crystal & space group & system & experimental value & functional & remark & result \\
\hline
tetragonal Ba$_2$TiTaO$_6$ & P4/mmm & in the unit cell of Ba$_2$AlTaO$_6$ & - & DFT-r2SCAN & - & mean nearest-neighbour (NN) spacing 2.151 Å; mean distance d$_{avg}$ of the 6 nearest atoms from the Ti site 2.008 Å \\
monoclinic SrCaSn$_2$Te$_2$S$_2$ & P2/m & - & - & DFT-r2SCAN & doubtful: the cell and its end members may not have kept one structure & enthalpy of mixing ΔH$_{mix}$ from the P2/m end members SrCaSn$_2$Te$_4$ and SrCaSn$_2$S$_4$ 115.6 meV/atom \\
Cs3RbBr4 & Cmmm & +2% uniaxial strain along [001] & - & TASK & - & computed bandgap 7.55 eV \\
PtGe & P213 & - & - & DFT-r2SCAN & - & density 13.49 g/cm^3; mean nearest-neighbour (NN) spacing 2.555 Å; unit-cell parameter a 5.090 Å; mean distance d$_{avg}$ of the 13 nearest atoms from the Pt site 2.992 Å \\
tetragonal NbPd$_2$Al & P4/mmm & - & - & MACE-MPA-0 (machine-learned potential) & - & ΔE$_f$ -0.63 eV per atom \\
L21 TaFe$_2$Al & - & at a pressure of 8 GPa & - & LC-ωPBE & - & volume 11.9 Å^3/atom \\
rhombohedral In$_2$O$_3$ & R3m & - & In2O3 (cubic bixbyite, Ia-3): highest zone-centre phonon 636.2 cm⁻¹ (single crystal, 10 K, Raman spectroscopy) & DFT-PBEsol & without LO-TO splitting & maximum zone-center phonon frequency (no LO-TO splitting) 592 cm^-1 \\
orthorhombic MnCrB$_2$ & Amm2 & - & - & DFT-PBEsol & - & ΔE$_f$ -0.54 eV per atom \\
tetragonal Na$_2$LiGaI$_4$ & I4/mmm & - & - & DFT-r2SCAN & - & frequency of the lowest Γ-point optical mode (negative values denote imaginary frequencies) -76.38 cm^-1 \\
monoclinic Cu$_2$PbSTeSe & P2$_1$ & - & - & DFT-r2SCAN & - & density 6.304 g/cm^3; mean nearest-neighbour (NN) spacing 2.398 Å; unit-cell parameter a 7.094 Å; unit cell dimension b 6.820 Å; lattice parameter β (conventional cell) 119.4 deg \\
triclinic Cu$_2$ZnGeTe$_2$Se$_2$ & P1 & - & - & DFT-HSE06 & - & m$_h$* (harmonic average over directions) 0.219 m_e; enthalpy of mixing ΔH$_{mix}$ from the I$\bar{4}$ end members Cu$_2$ZnGeTe$_4$ and Cu$_2$ZnGeSe$_4$ 12.30 meV/atom \\
monoclinic V$_2$CdCl$_6$ & C2/m & - & - & DFT (LDA) & not the ground state; doubtful: it includes the strain energy of another functional's geometry & ΔE$_f$ -1.18 eV per atom \\
MgS & P42/mnm & - & MgS (Fm-3m): volume 17.61 Å³/atom (diffraction) & PET-OMAD-S (machine-learned potential) & - & volume 23.5 Å^3/atom \\
monoclinic SeS$_2$ & C2 & uniaxial [010] strain of +1% & - & BEEF-vdW & doubtful: it relaxed to a cell whose proportions differ from the given one's by over 8% & ΔE vs. the undeformed cell 0.007 meV/atom; uniaxial stress (tension positive) 0.040 GPa \\
antiperovskite Gd$_3$AlC & - & - & - & DFT-PBEsol & without LO-TO splitting & maximum zone-center phonon frequency (no LO-TO splitting) 256 cm^-1 \\
PdAg3 & P63/mmc & - & - & EAM (force field) & - & volume 16.5 Å^3/atom \\
KNa2H2F & Amm2 & - & - & DFT-PBEsol & - & isotropic aggregate V$_P$ 5.107 km s⁻¹; polycrystalline transverse sound velocity 3.034 km s⁻¹; Debye temperature from elastic wave velocities 397.9 K \\
BaSrAlGa3O8 & P3 & - & - & DFT-r2SCAN & - & static dielectric constant 22.0 \\
cubic NaK$_3$ZrSe$_4$ & P$\bar{4}$3m & - & - & r²SCAN0 & - & computed smallest direct gap 3.667 eV \\
trigonal In$_2$PSb & P3m1 & - & - & DFT (LDA) & doubtful: it includes the strain energy of another functional's geometry & ΔE$_f$ -0.09 eV per atom \\
RbLiGeF6 & P312 & - & - & GW (G0W0 from PBEsol) & - & computed bandgap 10.89 eV \\
Sc2CuSn & P4/mmm & - & - & SevenNet-0 (machine-learned potential) & doubtful: it relaxed to a cell whose proportions differ from the given one's by over 8%; without LO-TO splitting & maximum zone-center phonon frequency (no LO-TO splitting) 164 cm^-1 \\
tetragonal TiVW & I4mm & - & - & SevenNet-l3i5 (machine-learned potential) & - & volume 15.3 Å^3/atom \\
rhombohedral GdScO$_2$ & R$\bar{3}$m & at a pressure of 8 GPa & - & DFT-PBEsol & without LO-TO splitting & maximum zone-center phonon frequency (no LO-TO splitting) 661 cm^-1 \\
YCoSi & P4/nmm & - & - & mBEEF & - & electronic density of states near the Fermi level (within about 0.2 eV) 0.411 states/eV per atom; maximum local spin moment 0.017 μ_B \\
cubic Cs$_2$SrCdCl$_6$ & Fm$\bar{3}$m & under biaxial strain of +1.6% in the (110) plane & - & DFT-HSE06 & - & volume 33.5 Å^3/atom \\
BaAsO3 & R3m & - & - & MACE-MPA-0 (machine-learned potential) & - & ΔE$_f$ -1.95 eV per atom \\
SnPbSi & P3m1 & on the lattice of SnGeSi & - & DFT-HSE06 & without LO-TO splitting & maximum zone-center phonon frequency (no LO-TO splitting) 532 cm^-1 \\
Y3Cu2Ag & P4/mmm & on the lattice of Y3Au2Ag & - & DFT-PBEsol & - & electronic density of states near the Fermi level (within about 0.2 eV) 0.603 states/eV per atom; free-carrier plasma energy averaged over all directions 4.463 eV; in-plane Drude plasma frequency 4.601 eV; unscreened plasma frequency along c 4.172 eV; ⟨ρλ⟩ (orientational average) 13.65 10⁻¹⁶ Ω m²; resistivity–mean free path product in the basal plane 12.64 10⁻¹⁶ Ω m² \\
BaCu4As2 & Cmmm & on the lattice of BaCu4P2 & - & MACE-MPA-0 (machine-learned potential) & - & frequency of the lowest Γ-point optical mode (negative values denote imaginary frequencies) 53.48 cm^-1 \\
cubic Cs$_2$MgCdBr$_6$ & Fm$\bar{3}$m & - & - & DFT-PBEsol & - & Voigt-Reuss-Hill Poisson ratio ν$_{VRH}$ 0.276; isotropic aggregate V$_P$ 3.264 km s⁻¹; polycrystalline transverse sound velocity 1.814 km s⁻¹; Debye temperature from elastic wave velocities 190.2 K \\
In2Ga2BAs5 & I-4m2 & - & - & LAK & doubtful: it includes the strain energy of another functional's geometry & ΔE$_f$ -0.19 eV per atom \\